CaSmGe<sub>3</sub> [Pmmn, #59] | a learned potential, on a structure that the potential relaxed and DFT didn't | volume after relaxation with a machine-learning interatomic potential instead of DFT 22.80 A^3/atom | MLFF formation energy E<sub>form</sub> of the MLFF-optimised structure without DFT re-optimisation -0.623 eV atom⁻¹ | energy relative to competing phases from a machine-learning potential, on a geometry optimized with the potential but not with DFT 64 meV atom⁻¹
La<sub>3</sub>InO<sub>6</sub>(11-23) slab [R-3, #148] | r2SCAN | surface energy 0.96 J/m2
L10 PdAu(201) slab [P4/mmm, #123] | r2SCAN | surface energy 1.40 J/m2
Al<sub>2</sub>Cr<sub>3</sub>O<sub>12</sub> (aluminum chromate) [Pbcn, #60], interstitial Cu atom | r2SCAN | Cu–host binding energy for a single guest atom -0.41 eV | V(host + one Cu atom) − V(host) 8.5 Å3 | M<sub>tot</sub>(host cell + one Cu atom) − M<sub>tot</sub>(host cell) 1 μB
SrSm<sub>3</sub>Si<sub>4</sub> [Cmcm, #63] | r2SCAN (remark: 4f moments left out) | net spin moment 0.00 Bohr magnetons per atom
ScTiC<sub>2</sub>(10-14) slab [R-3m, #166] | r2SCAN (remark: on (10−14), with the saddle 0.02 eV below the gas) | r2SCAN activation energy for NH<sub>3</sub> dissociation from the gas phase 0.00 eV
ZnGa2SiAs4 [P-42m], (001) surface | r2SCAN+rVV10 | surface energy 1.03 J/m2
Ni<sub>3</sub>GaTe<sub>2</sub> [P6<sub>3</sub>/mmc, #194] | r2SCAN | ρ 7.89 g cm⁻³ | energy above the lowest-energy combination of other phases 14 meV atom⁻¹ | cohesion energy 3.85 eV atom⁻¹ | N(E<sub>F</sub>) 0.64 per eV per atom
TlHo<sub>2</sub>(AsO<sub>4</sub>)<sub>3</sub> [I4<sub>1</sub>/a, #88] | r2SCAN+rVV10 | energy separation to the next conduction band at the CBM 0.49 eV | minimum VB1–VB2 splitting over states near the VBM 0.00 eV | hole effective mass in the lightest direction 3.27 m_0 | depth of the highest opposite-spin valence state below the valence band maximum 0.00 eV | VB1–VB2 splitting at the VBM 0.00 eV
HfV2O7 [Pa-3] | r2SCAN+U | ⟨γ⟩_Wulff 0.56 J/m2 | area fraction of the dominant facet family in the Wulff shape 100 % | equilibrium crystal shape (ECS) flatness 1 | elongation of the crystal's equilibrium form 1 | sphericity Ψ of the equilibrium particle shape 0.81 | formation energy of a 5 nm nanoparticle -2.726 eV atom⁻¹
Pd<sub>5</sub>B<sub>2</sub>(110) slab [C2/c, #15] | r2SCAN | surface energy 1.71 J/m2
rock-salt BaO [Fm-3m], (100) surface | r2SCAN+rVV10 | IP 3.23 eV [lab value: BaO (Fm-3m): ionisation energy 5 eV (photoemission threshold)]
FeRh [P4/nmm], (110) surface | r2SCAN | electron work function 4.74 eV
LaTiTaO<sub>6</sub> [P-31m, #162] | G0W0@r2SCAN | calculated minimum direct gap minus fundamental gap from G0W0, excluding exciton binding 0.04 eV
PtTlPb [F-43m, #216] | r2SCAN+rVV10 | bulk modulus 81 GPa
TiWC2 [R3m], (02-21) surface | r2SCAN | surface energy 3.35 J/m2
Sn3Ta5O15 [Pc] | r2SCAN | bulk modulus 141 GPa
ZrTaGa4 [Pmma] | r2SCAN | average volume per atom 16.8 A^3/atom
Be<sub>4</sub>GeAs<sub>4</sub> [P-43m, #215] | r2SCAN | net spin moment 0.00 Bohr magnetons per atom
W18CS35 [P3m1], (0001) surface | r2SCAN+rVV10 | surface energy 0.19 J/m2
rock-salt silver iodide | r2SCAN+rVV10 | ρ 6.97 g cm⁻³ | energy above the lowest-energy combination of other phases 13 meV atom⁻¹ | cohesion energy 2.57 eV atom⁻¹ [lab value: AgI (iodargyrite, P63mc): density 5.69 g/cm³ (measured specific gravity); AgI (phase not stated): cohesive energy 108 kcal/mol]
Sb<sub>2</sub>O<sub>5</sub> (antimony(V) oxide) [C2/c, #15] | r2SCAN+rVV10 | net spin moment 0.00 Bohr magnetons per atom
TiO<sub>2</sub> (titanium dioxide) [Pmmn, #59], (001)-oriented surface | HSE06, as a correction to r2SCAN+rVV10 | HSE06 ionization potential 9.46 eV | HSE06 electron affinity of the most stable surface 4.80 eV [lab value: TiO2 (P42/mnm): ionisation energy 7.57 eV (single crystal, (001) face, UPS work function plus XPS valence-band edge); TiO2 (rutile, P42/mnm): electron affinity 4 eV (single crystal, derived from Au barrier height, assuming effective mass 9 m0, Au Schottky barrier)]
Si(SO<sub>4</sub>)<sub>2</sub> [P2<sub>1</sub>/c, #14] | HSE06 | net spin moment 0.00 Bohr magnetons per atom
Ti<sub>8</sub>Sn<sub>15</sub>TeO<sub>48</sub> [Cmm2, #35] | HSE06 | formation energy per atom -2.11 eV atom⁻¹
CaCu<sub>2</sub>O<sub>4</sub>(110) slab [I4<sub>1</sub>/a, #88] | r2SCAN+U | surface energy 1.49 J/m2
CdZnSn<sub>2</sub>N<sub>4</sub>(110) slab [Pc, #7] | r2SCAN+rVV10 (remark: may be polar) | surface energy 1.70 J/m2
LiTa<sub>2</sub>B<sub>6</sub>(10-11) slab [P6/mmm, #191] | r2SCAN | surface energy 2.62 J/m2
Ti<sub>3</sub>TaSiB<sub>7</sub> [Cmcm, #63] | r2SCAN | bulk modulus 257 GPa
monoclinic ZrO2 [P21/c], interstitial Ag | r2SCAN, against HSE06's band edges | donor ionization energy 0.73 eV | deepest defect transition level, from the nearer of the VBM and CBM 1.68 eV | defect acceptor level above the valence band edge 4.47 eV
Pb<sub>3</sub>Sn<sub>3</sub>Se<sub>5</sub>S [Cm, #8] | vdW-DF3-opt2 | formation energy per atom -0.49 eV atom⁻¹
LaAgO<sub>2</sub> [R-3m, #166] | HSE06 | calculated bandgap 4.23 eV